hexagonal CsDyS2 (No. 194) by optB86b-vdW → cell volume per atom 28.3 Å³/atom
Rh2Bi3 (P63/mmc) by r²SCAN → cell volume per atom 23.4 Å³/atom
tetragonal LaLiO4Ti (No. 129) by HSE06 → cell volume per atom 12.2 Å³/atom; vs measured: volume 12.28 Å³/atom (diffraction)
TaNi2Se2 (Pnma) by r²SCAN+rVV10 → cell volume per atom 17.1 Å³/atom
orthorhombic InLa2Te (No. 63) by r²SCAN+rVV10 → cell volume per atom 33.3 Å³/atom
Nb4CoSi (P4/mcc) by r²SCAN → cell volume per atom 15.9 Å³/atom
InGaS3 (Cmc21) by r²SCAN+rVV10 → cell volume per atom 22.3 Å³/atom
orthorhombic Ir3Ni3Ti2 (No. 47) by r²SCAN → cell volume per atom 12.9 Å³/atom
orthorhombic AuBeTa (No. 62) by r²SCAN → cell volume per atom 14.1 Å³/atom
rhombohedral Ca2CuPd3 (No. 166) by r²SCAN+rVV10 → cell volume per atom 17.9 Å³/atom
triclinic Ag12In11IrSe36Zn12 (No. 1) by r²SCAN+rVV10 → cell volume per atom 25.5 Å³/atom
Cd2ZnSe2S (Cmc21) by HSE06+D3 → cell volume per atom 24.6 Å³/atom